{"formula": "Hf10CoSb5", "sg": "I422", "xc": "PBE", "theoretical gap between filled and empty bands at the mesh's k-points, which can be wider than the band gap (0 if under 0.1 eV) [eV]": 0.00}
{"formula": "CoCuSbP", "sg": "P3m1", "xc": "r2SCAN", "density of states within about 0.2 eV of the Fermi level [states/eV per atom]": 0.486, "mean Fermi velocity [10⁵ m/s]": 5.330}
{"formula": "SnSSe", "case": "free-standing 2D crystal", "xc": "HSEsol", "remark": "doubtful", "electron affinity [eV]": 5.24}
{"formula": "CsRbMg2Cl6", "sg": "P-6m2", "xc": "MACE-MPA-0 (machine-learned potential)", "volume [Å³ per atom]": 29.2}
{"formula": "NiPt", "sg": "R-3m", "xc": "SCAN", "net magnetic moment [μB per atom]": 0.59, "expt.": "NiPt (disordered, Fm-3m): saturation moment per atom 0.25 μB (disordered, vibrating sample magnetometer)"}
{"formula": "SnSrHf2O6", "sg": "P4/mmm", "xc": "MACE-MPA-0 (machine-learned potential)", "elastic constant C44 [GPa]": 48.74, "Poisson's ratio (Hill average)": 0.305, "longitudinal speed of sound in a polycrystal [km/s]": 5.885, "transverse speed of sound in a polycrystal [km/s]": 3.118, "elastic Debye temperature [K]": 428.5}
{"formula": "SbGaSe2Te", "sg": "C2/m", "case": "+3% biaxial strain in the (100) plane", "xc": "r2SCAN+D3(BJ)", "mean in-plane stress, positive in tension [GPa]": 2.503}
{"formula": "HfZrTi2O8", "sg": "P422", "xc": "PBEsol", "remark": "doubtful", "hole mass (harmonic mean over directions) [m_e]": 2.589}
{"formula": "NaAgO", "sg": "I4/mmm", "xc": "PBE+D4", "volume [Å³ per atom]": 17.2, "expt.": "volume 17.43 Å³/atom (diffraction)"}
{"formula": "W3Mo2N5", "sg": "P-6m2", "case": "+1.6% uniaxial strain along [11-20], other dimensions held", "xc": "PBEsol", "mean distance to the nearest neighbour [Å]": 2.166, "shortest distance from N to its first shell of neighbours [Å]": 2.149, "longest distance from N to its first shell of neighbours [Å]": 2.231}
{"formula": "ZrSiC2", "sg": "P3m1", "xc": "PBEsol", "volume [Å³ per atom]": 13.2}
{"formula": "Sc2Ta2Al3GaSi4", "sg": "C2", "case": "-2% biaxial strain in the (001) plane", "xc": "r2SCAN", "density of states within about 0.4 eV of the Fermi level [states/eV per atom]": 0.587}
{"formula": "Ti2TaPd3Si3", "sg": "Amm2", "case": "+4.5% shear strain between [010] and [100]", "xc": "r2SCAN", "mean distance to the nearest neighbour [Å]": 2.491, "shortest distance from Ta to its first shell of neighbours [Å]": 2.624, "longest distance from Ta to its first shell of neighbours [Å]": 3.346}
{"formula": "CuAlPBr", "case": "free-standing 2D crystal, -1% biaxial strain in its plane", "xc": "PBE", "remark": "doubtful", "density of states within about 0.2 eV of the Fermi level [states/eV per atom]": 0.508}
{"formula": "zinc-blende AlAs", "sg": "F-43m", "case": "-0.75% biaxial strain in the (001) plane", "xc": "PBEsol0", "theoretical band gap [eV]": 2.65, "expt.": "unstrained AlAs (F-43m): band gap 2.16 eV (298 K)"}
{"formula": "CdMgCl4", "case": "free-standing 2D crystal, +3.2% biaxial strain in its plane", "xc": "HSE06", "theoretical band gap [eV]": 5.48}